Computed values

Calculations on NbRhAg2 in P4/mmm with DFT-LDA (remark: doubtful: the cell is unstable against strain in DFT) yield an elastic constant C11 of 246.3 GPa, an elastic constant C12 of 262.2 GPa, an elastic constant C13 of 131.1 GPa, an elastic constant C33 of 223.0 GPa and an elastic constant C44 of 26.31 GPa.
Calculations on Zn4GeSe5 in I4 with DFT (r2SCAN) yield an electron effective mass of 0.25 m₀.
With PBEsol+SOC, we obtain for FeCu2Al4 in I4/mmm a calculated electronic band gap of 0.0 eV.
Calculations on β-InSe in P63/mmc with HSE06+D3 yield a cell volume per atom of 30 Å^3/atom.
Calculations on NaCuMgSnSe4 in I-4 with DFT (r2SCAN) (remark: without LO-TO splitting) yield a top zone-centre optical mode of 286 cm-1.
Calculations on CaZn3O4 in Amm2 with M08-SO yield a calculated electronic band gap of 5.3 eV.
Calculations on CaO in Cmcm with hybrid DFT (HSE06) (remark: doubtful: it includes the strain energy of another functional's geometry) yield a ΔEf of -2.9 eV per atom. As measured, CaO (lime, Fm-3m) has a formation enthalpy of -635.09 kJ/mol (298 K, calorimetry).
With DFT-LDA, we obtain for LiAgAl2S4 in I-4 an orientationally averaged effective hole mass (harmonic average) of 1.583 m₀.
Calculations on Cu2HgTiS4 in I-42m with DD-RSH-CAM+SOC yield a calculated smallest valence-to-conduction band gap at the same k-point of 1.835 eV.
Calculations on SnS2 in Fd-3m with PET-OMat-S (machine-learned potential) yield a cell volume per atom of 24 Å^3/atom.
With DFT (r2SCAN), we obtain for Cs3KAu2AsP in Pm (under biaxial strain of +1% in the (001) plane) a lowest zone-center optical phonon frequency (negative if imaginary) of 30.12 cm-1.
Calculations on V2Pd in P4/nmm with DFT (r2SCAN) yield a ΔEf of -0.2 eV per atom.
With r²SCAN+rVV10, we obtain for CoNi2Ga3 in P4/mmm (at 2 GPa) a cell volume per atom of 12 Å^3/atom.
Calculations on Y3Sc2InN6 in P4/mmm with DFT (r2SCAN) yield a ΔEf of -1.6 eV per atom.
With PET-MAD-S 1.6 (machine-learned potential), we obtain for TiO2(B) in C2/m (uniaxial strain ε = +1% along [010]) a cell volume per atom of 12 Å^3/atom. Experimentally, unstrained TiO2 (P42/mnm) has a volume of 10.41 Å³/atom (diffraction).
Calculations on VZn3Cu2 in P4/mmm with PET-MAD-S 1.6 (machine-learned potential) yield an incompressibility of 125 GPa.
Calculations on rock-salt GaSb with r²SCAN+rVV10 yield a D(E) averaged from about 0.2 eV below to about 0.2 eV above EF of 0.547 states/eV per atom and an average vF of 11.66 10⁵ m/s.
With DFT (PBEsol), we obtain for TiIrPtFe in Pmmm a lowest zone-center optical phonon frequency (negative if imaginary) of 108.7 cm-1.
Calculations on SrMgGa4 in P-6m2 with hybrid DFT (HSE06) yield an elastic constant C33 of 45.94 GPa, an elastic constant C44 of 29.73 GPa, a Poisson's ratio (Hill) of 0.250, a longitudinal sound speed in the polycrystalline material of 4.065 km s⁻¹, an isotropic aggregate VS of 2.348 km s⁻¹ and a Debye temperature from elastic constants of 279.4 K.
Calculations on Ni2CuAl in P4/mmm with RPA@r²SCAN yield a ΔEf of -0.4 eV per atom. Experiment gives Ni2CuAl (alloy, Pm-3m) a formation enthalpy of -155.6 kJ/mol (high-temperature direct reaction calorimetry).
With SevenNet-l3i5 (machine-learned potential), we obtain for Rb5CuO2Te in P4/mmm an incompressibility of 19 GPa.
With DFT (PBEsol), we obtain for BaSrSi4 in Immm a cell volume per atom of 23 Å^3/atom.
With HSE12, we obtain for NiSbAs in Pmn21 a calculated electronic band gap of 0.0 eV.
With r²SCAN+D4+SOC, we obtain for InB3P3Sb in R3m a cell volume per atom of 16 Å^3/atom.